Computed values

Within GGA-PBEsol, ZrTiSi2 (space group Pmn21) is found to have an average volume per atom of 15.9 Å³/atom. InGaAsP(11-20) surface (space group No. 156) (8.3 Å thin film) was studied in DFT-LDA, where its EA equals 4.23 eV. Within GGA-PBEsol, neutral Si on the Pd site (site 2 of 3) in platinum palladium silicide PtPd5Si3 (space group No. 8) (supercell size: 27 atoms, reference: pure elements) is found to have an E_form of 2.49 eV. A neutral missing In atom in chalcopyrite LiInSe2 (32-atom host supercell) was studied in PBE+D3, where its total magnetization of the cell equals 0.914 Bohr magnetons and its maximum atom-resolved spin moment equals 0.118 Bohr magnetons. As measured, bulk C (diamond, Fd-3m) has a smallest direct gap of 7.12 eV (natural diamond, onset of direct absorption, optical absorption). Within HSE06@PBE, the (111) facet of cubic diamond (C) (slab thickness 10.3 Å, H-passivated) is found to have a calculated direct gap E_g,dir of 3.470 eV. When InP (F-43m) is measured, the work function is 4.65 eV ((110) face). Within GGA-PBEsol, rock salt InP(110) surface (space group No. 225) (5.8 Å thin film) is found to have a work function φ of 4.70 eV. The (11-20) facet of indium gallium phosphide In2GaP3 (space group No. 156) (8.1 Å thin film) was studied in PBE0@PBE, where its calculated direct gap E_g,dir equals 2.855 eV. Within GGA-PBE, the (110) surface of zinc-blende AlP (space group F-43m) (7.8 Å film) is found to have a mean nearest-neighbour distance of 2.346 Å, a slab thickness between the outermost nuclei of 6.226 Å and a minimum distance between any two atoms of 2.336 Å. Ba3Sr3GaBiO2 (space group No. 115) was studied in GGA-PBE, where its length of lattice vector a equals 5.324 Å and its unit-cell parameter c equals 10.64 Å. Within optB88-vdW, a Cl dopant on a Se site in Pb2SSe (space group No. 166) (1-in-7 replacement) (remark: doubtful) is found to have a substitutional energy of -0.99 eV. Within GGA-PBEsol, Na4Mg2Se3S (space group Fmm2) (remark: doubtful) is found to have a m_h* (harmonic average over directions) of 1.001 mₑ. Within PET-OMat-S+D3(BJ) (machine-learned potential), Hf3SSe5 (space group Cm) is found to have a formation energy per atom of -1.40 eV atom⁻¹.